| Formula | Space group | System | Functional | Remark | Volume [Å³ per atom] | experimental value |
|---|---|---|---|---|---|---|
| MnSe | P63/mmc | - | PBE+rVV10L | not the ground state | 19 | MnSe (P63mc): volume 24.70 Å³/atom (diffraction) |
| ZrVN2 | P4/mmm | - | MACE-MPA-0 (machine-learned potential) | not the ground state | 11 | - |
| Ge5As3 | Pm-3m | - | PET-OMAD-S (machine-learned potential) | - | 19 | - |
| PbSn | R-3m | +1.5% biaxial strain parallel to (10-10) | PBE | - | 30 | - |
| W2SSe3 | P-3m1 | at 1.5 GPa | PET-OMat-S+D3(BJ) (machine-learned potential) | - | 19 | - |
| Nb4C3N | Fmm2 | - | PET-OMat-S (machine-learned potential) | - | 12 | - |
| fluorite-type SrCl2 | Fm-3m | +1% biaxial strain in the (001) plane | PBEsol | - | 28 | unstrained SrCl2 (Fm-3m): volume 28.30 Å³/atom (diffraction) |
| NbSn2S6 | P-3m1 | pressurized to 6 GPa | rev-vdW-DF2 | - | 19 | - |
| NbSnS2 | P63/mmc | at 6 GPa | r2SCAN | - | 20 | NbSnS2 (P63/mmc) at ambient pressure: volume 20.78 Å³/atom (diffraction) |
| MnFeGe | P63/mmc | -1% biaxial strain parallel to (0001) | PBEsol | - | 12 | - |
| Mn2Co3Pt | Cmmm | - | SevenNet-0 (machine-learned potential) | - | 12 | - |
| cubic double perovskite strontium chromium rhenium oxide | - | - | CHGNet 0.3.0 (machine-learned potential) | - | 12 | - |